{"compound": "cubic MgTi2O4", "method": "DFT-r2SCAN", "net magnetic moment μ [μB/atom]": 0.27}
{"compound": "BiInN2", "space_group": "P4/mmm", "method": "DFT-PBE", "minimum optical phonon frequency ω_min at the Γ point (imaginary modes negative) [cm-1]": -87.65}
{"compound": "ditungsten nitride (W2N)", "space_group": "I4_1/amd", "method": "DFT-r2SCAN", "density of states N(E) averaged over approximately E_F ± 0.2 eV [states/eV per atom]": 0.531}
{"compound": "defect chalcopyrite cadmium gallium telluride", "space_group": "I-4", "method": "DFT-PBEsol", "length of lattice vector a [Å]": 6.093, "cell parameter along the c axis [Å]": 11.80, "mass density [g/cm^3]": 5.780, "mean NN distance [Å]": 2.659, "smallest first-neighbour distance of gallium [Å]": 2.633, "maximum first-shell bond length around gallium [Å]": 2.646, "experimental value": "a = 6.093, c = 11.81 Å (thiogallate), density 5.77 g/cm³ (defect chalcopyrite)"}
{"compound": "hcp osmium", "system": "under 7.5 GPa pressure", "method": "DFT-r2SCAN", "density of states N(E) averaged over approximately E_F ± 0.2 eV [states/eV per atom]": 0.551, "mean magnitude of the group velocity on the Fermi surface [10⁵ m/s]": 8.436}
{"compound": "SrSnTi2O6", "space_group": "Fm-3m", "method": "SevenNet-0 (machine-learned potential)", "ΔE_f [eV per atom]": -2.70}
{"compound": "rocksalt vanadium monoxide", "system": "in the VN lattice", "method": "DFT-PBEsol", "net magnetic moment μ [μB/atom]": 0.00}
{"compound": "β-brass (CuZn)", "space_group": "Pm-3m", "method": "WC", "density of states N(E) averaged over approximately E_F ± 0.2 eV [states/eV per atom]": 0.244, "mean magnitude of the group velocity on the Fermi surface [10⁵ m/s]": 12.92}
{"compound": "Mg2PtGa", "space_group": "F-43m", "method": "DFT-r2SCAN", "density of states N(E) averaged over approximately E_F ± 0.2 eV [states/eV per atom]": 0.248, "mean magnitude of the group velocity on the Fermi surface [10⁵ m/s]": 10.60}
{"compound": "orthorhombic tungsten monoboride", "system": "under 20 GPa pressure", "method": "PET-MAD-S 1.6 (machine-learned potential)", "atomic volume [A^3/atom]": 9.7, "experimental value": "WB (I41/amd) at ambient pressure: volume 10.27 Å³/atom (diffraction)"}
{"compound": "Re2Co4TlGa", "space_group": "R-3m", "method": "DFT-r2SCAN", "remark": "not the ground state; doubtful: it includes the strain energy of another functional's geometry", "ΔE_f [eV per atom]": 0.40}
{"compound": "Mo3Fe3AlGe", "space_group": "Pm", "system": "+1.6% biaxial strain in the (010) plane", "method": "PET-OMat-S (machine-learned potential)", "atomic volume [A^3/atom]": 14.2}